When SnSe (orthorhombic (GeS-type, Pnma)) is measured, the electron affinity is 4.03 eV ((100) face, photoemission plus optical absorption). A free-standing 2D crystal of α-SnSe (number of layers: 4) was studied in HSE06@PBE, where its EA equals 3.51 eV.
The (10-10) facet of wurtzite MgTe [P6<sub>3</sub>mc, no. 186] (8.0 Å thick) was studied in PBE+D3(BJ), where its EA equals 3.34 eV.
A (110) film of InP (about 13 Å thick) was studied in HSE06@PBE, where its EA equals 3.99 eV.
When the (110) surface of ZnS (F-43m) is measured, the electron affinity is 3.8 eV ((110) face, photoemission ionisation energy minus band gap). Within PBEsol+D3, the (110) facet of sphalerite (ZnS) (5.8 Å thick) is found to have an EA of 3.52 eV.
The (001) surface of rock-salt YbS [Fm-3m] (14.1 Å film) was studied in SCAN (remark: 4f levels left out), where its EA equals 2.96 eV.
A free-standing 2D crystal of rhombohedral Sb<sub>2</sub>Te<sub>3</sub> [R-3m, no. 166] (number of layers: 2) was studied in PBE+D3(BJ), where its EA equals 4.26 eV.
Within HSE06@PBE, a free-standing 2D crystal of Bi<sub>3</sub>SbTe<sub>6</sub> is found to have an EA of 4.28 eV.
When AlAs (F-43m) is measured, the electron affinity is 3.5 eV (300 K). Within r2SCAN, the (110) facet of AlAs (4.1 Å thick) is found to have an EA of 3.64 eV.
A sheet of W2S3Se [Cm] (3 layers) was studied in PBE+D3(BJ) (remark: doubtful), where its EA equals 3.53 eV.
A sheet of SnGeSe2 [Pmc21] (3 layers) was studied in HSEsol (remark: doubtful), where its EA equals 4.29 eV.
Within PBE, the (010) surface of InGaAlN3 [Cm] (6.5 Å film) is found to have an EA of 4.21 eV.
Experiment gives InN (P63mc) an electron affinity of 5.8 eV (approximate). Within PBEsol+D3, the (11-20) facet of InN (5.4 Å thick) is found to have an EA of 4.76 eV.